GGA-PBEsol run on ordered Sn₀.₂₅Si₀.₇₅ in #160, (0001) plane strained biaxially by -0.75% finished: a-axis length = 4.004 Å, c-axis length = 39.85 Å, density = 3.655 g/cc, mean nearest-neighbour distance = 2.421 Å, minimum first-shell distance around Sn = 2.519 Å, first-shell Sn bond distance (max.) = 2.594 Å
GGA-PBEsol run on ZrMnCu2 in P4mm finished: density = 7.809 g/cc, mean nearest-neighbour distance = 2.606 Å, a-axis length = 4.164 Å, c-axis length = 10.05 Å, average distance from the Mn site to the atoms in its nearest-neighbour shell = 2.670 Å
GLLB-SC run on beta-MgCl2 in P-3m1 finished: calculated minimum vertical band gap = 9.444 eV; vs experiment: MgCl2 (R-3m): band gap = 7.5 eV (estimated from Cl K X-ray emission and absorption spectra)
PET-OMat-S+D3(BJ) (machine-learned potential) run on LaKO₂ in #166, +3.6% (101̄0) biaxial strain, out-of-plane dimension fixed (remark: without LO-TO splitting) finished: highest Γ-point phonon frequency = 393 1/cm